First-principles data

[DFT-PBEsol] CdBi2Te2Se2 (C2): formation energy = -0.2 eV/atom
[MS2] ordered Al0.5Ga1.5PBi (C2) (remark: doubtful: it includes the strain energy of another functional's geometry): formation energy = -0.2 eV/atom
[revM11] InAl5As3Sb3 (P3m1): computed band gap = 5.2 eV
[DFT-r2SCAN] Ag2 Mg1 Se4 Si1 (I-4): electron effective mass = 0.17 m_e
[DFT (LDA)] SrPdP (I41md): formation energy = -1.1 eV/atom
[DFT-HSE06] As7 Ga5 In2 (R3m), fixed In2Ga5P7 cell: computed band gap = 1.4 eV
[DFT-PBEsol] chalcopyrite CdSnAs2 (I-42d), +2% uniaxial strain along [110]: lowest optical phonon at the zone centre (negative if imaginary) = 40.72 cm⁻¹
[LC-ωPBE] ordered In0.25Al0.75P0.25As0.75 (P3m1): computed band gap = 6.0 eV
[r2SCAN+D3(BJ)-ATM] Bi2CuO4 (P4/ncc) (remark: not the ground state; doubtful: it includes the strain energy of another functional's geometry): formation energy = -1.2 eV/atom
[DFT-HSE06] S5 Se1 Sn2 Zr1 (Cm): computed smallest direct gap = 1.478 eV
[DFT-HSE06] Al1 Ga2 Sb3 (F222): density of states within about 0.4 eV of the Fermi level = 0.313 states/eV per atom
[DFT-HSE06] Ag2CdGeS4 (I-42m): computed smallest direct gap = 1.667 eV [lab value: Ag2CdGeS4 (Pna21): band gap = 2.32 eV (UV/vis/NIR diffuse reflectance)]
[r2SCAN+rVV10] La1 Lu1 Nb2 O8 (Cm), +2% isotropic strain within the (001) plane: volume = 13 Å³/atom
[DFT (LDA)] Ag1 Cu1 (Pm-3m) (remark: without LO-TO splitting): highest zone-center phonon = 208 cm-1
[DFT-r2SCAN] Mn2 Ni1 Pt9 (P-3m1): lowest optical phonon at the zone centre (negative if imaginary) = -33.73 cm⁻¹
[DFT-PBEsol] tetrarooseveltite (BiAsO4): lattice constant a = 5.107 Å, lattice constant c = 11.65 Å, density = 7.608 g/cm³, mean distance to the nearest neighbour = 1.839 Å [lab value: a = 5.085, c = 11.69 Å (tetrarooseveltite, scheelite type), density = 7.64 g/cm³ (tetrarooseveltite, scheelite type, from X-ray cell)]
[HISS] Cd5 S5 Sn1 Te1 (P3m1): volume = 22 Å³/atom
[OFR2] Cu1 Si1 Sr1 (P-6m2), fixed SrGaSi cell: density of states within about 0.2 eV of the Fermi level = 0.610 states/eV per atom, mean Fermi velocity = 4.825 10⁵ m/s
[DFT-HSE06] InAl2P2Sb (Cm), +2.4% uniaxial strain along [100]: computed band gap = 1.6 eV
[PET-MAD-S 1.6 (machine-learned potential)] As4 Ca1 Mg5 (P-3m1): formation energy = -0.9 eV/atom
[PBEsol0] Cd1 Pb3 S1 Te3 (Amm2): computed smallest direct gap = 1.672 eV
[r2SCAN+D3(BJ)] Al1 Mg2 Na1 S4 (I-42m) (remark: doubtful): hole mass (harmonic mean over directions) = 1.805 m_e
[r2SCAN+rVV10] Ba1 O1 Te1 Zn1 (P3m1): electron effective mass = 0.18 m_e
[MACE-MPA-0 (machine-learned potential)] Cu3 In1 O2 (R-3m): formation energy = -0.5 eV/atom